Simulation summary

In experiments on unstrained C (diamond, Fd-3m), the band gap is 5.48 eV (0 K). We ran LDA on cubic diamond (carbon) (+1.5% shear strain between [110] and [001]) and found that its theoretical band gap is 4.12 eV.

When ordered Ca2NCl0.5I0.5 (P-6m2) (-2% uniaxial strain along [11-20]) is calculated with GW (G₀W₀@r2SCAN), the theoretical band gap is 3.76 eV.

We ran HSEsol on ordered Ba0.5Ca0.5WO4 (I-4) and found that its theoretical band gap is 5.81 eV.

When AlBAsSb (R3m) is calculated with HSEsol, the theoretical band gap is 0.00 eV.

When Zr2PtS4Se2 (C2/m) is calculated with HSE06+D3(BJ), the theoretical band gap is 0.84 eV.

We ran r2SCAN-L on ZrRuCoSi2 (I-4m2) and found that its theoretical band gap is 0.00 eV.

We ran PBEsol on KAuSe2 (P4/mbm) (-2% biaxial strain in the (100) plane) and found that its theoretical band gap is 0.80 eV.

When AgRhS2 (R-3m) is calculated with HISS, the theoretical band gap is 2.20 eV.

In experiments on GaAl2N3 (alloy, P63mc), the band gap is 4.87 eV (film, optical transmittance and reflectance). We ran DD-r2SCANH on GaAl2N3 (Imm2) (+1% biaxial strain in the (001) plane) and found that its theoretical band gap is 5.24 eV.

When LaAgO2 (P6_3/mmc) is calculated with LDA, the theoretical band gap is 2.85 eV.

When Ba2MgAgAu4Zn4 (C2/m) is calculated with vdW-DF2, the theoretical band gap is 0.00 eV.

We ran PBEsol on ScSeF (P6_3/mmc) (on the lattice of YSeF) and found that its theoretical band gap is 1.18 eV.

In the lab, unstrained GeS2 (amorphous) shows an optical gap of 3.07 eV (298 K, Tauc gap). When tetragonal germanium(IV) sulfide (I-42d) (on the lattice of SiS2) is calculated with r²SCAN, the theoretical band gap is 2.76 eV.

We ran LC-ωPBE on LaBi4AgS8 (R3m) and found that its theoretical band gap is 6.05 eV.

We ran HSE06 on 2H-CrS2 (P63/mmc) (remark: doubtful: a missing or small moment may come from starting with too little spin, or none) and found that its theoretical band gap is 0.91 eV.

When LaSnSbSe6 (P312) is calculated with HSE06, the theoretical band gap is 0.81 eV.

When DyWO4 (Cmmm) is calculated with HSE06 (remark: doubtful), the theoretical band gap is 1.81 eV.

As measured, Al2Se3 (defect wurtzite, P63mc) has a band gap of 3.1 eV (300 K). We ran r2SCAN+rVV10 on Al2Se3 (P3m1) and found that its theoretical band gap is 1.76 eV.

We ran mBEEF on GeSb2S4 (R-3m) (-1% biaxial strain in the (0001) plane) and found that its theoretical band gap is 0.75 eV.

In the lab, CoAsS (cobaltite, Pca21) shows a band gap of 0.75 eV (298 K). When cobalt arsenic sulfide (CoAsS) (Pmn2_1) is calculated with r²SCAN (remark: doubtful: the gap is so narrow that the bands may be crossed or inverted), the theoretical band gap is 0.08 eV.

We ran HSE06 on ordered Cd0.8Hg0.2S (R3m) and found that its theoretical band gap is 1.52 eV.

We ran r2SCAN+D3(BJ)-ATM on Ga3GeCN3 (Pm) and found that its theoretical band gap is 2.50 eV.

When Lu4N2O3 (C2/m) is calculated with r²SCAN, the theoretical band gap is 2.25 eV.

We ran CAM-B3LYP+SOC on TlTaF6 (R-3m) and found that its theoretical band gap is 9.16 eV.

When HfZr2TaN4 (P3m1) is calculated with r²SCAN, the theoretical band gap is 0.00 eV.

We ran GW (G₀W₀@PBE) on ScAuO2 (P63/mmc) (+1% biaxial strain in the (0001) plane) and found that its theoretical band gap is 2.98 eV.

When ordered ZnSn0.5Si0.5N2 (I-4) (+2% biaxial strain in the (001) plane, other dimensions held) is calculated with DD-RSH-CAM, the theoretical band gap is 2.97 eV.

We ran DD-RSH-CAM on Cs2ZnI3Cl (Immm) and found that its theoretical band gap is 3.91 eV.

We ran rev-vdW-DF2 on dihafnium silicide (Hf2Si) (I4/mcm) (+2% uniaxial strain along [110]) and found that its theoretical band gap is 0.00 eV.

We ran HSE12s on CaF2-type nickel disilicide and found that its theoretical band gap is 0.00 eV.

When NaLi2N9 (C2/m) is calculated with DD-PBE0, the theoretical band gap is 7.09 eV.

When LaCuGa2 (R-3m) (on the lattice of LaAuGa2) is calculated with HSE12s, the theoretical band gap is 0.00 eV.